DFT results

As measured, BeF2 (P3121) has a formation enthalpy of -1027 kJ/mol (298 K, Kubaschewski thermochemical tables). With r2SCAN, we obtain for alpha-quartz-type BeF2 an enthalpy of formation of -3.51 eV per atom.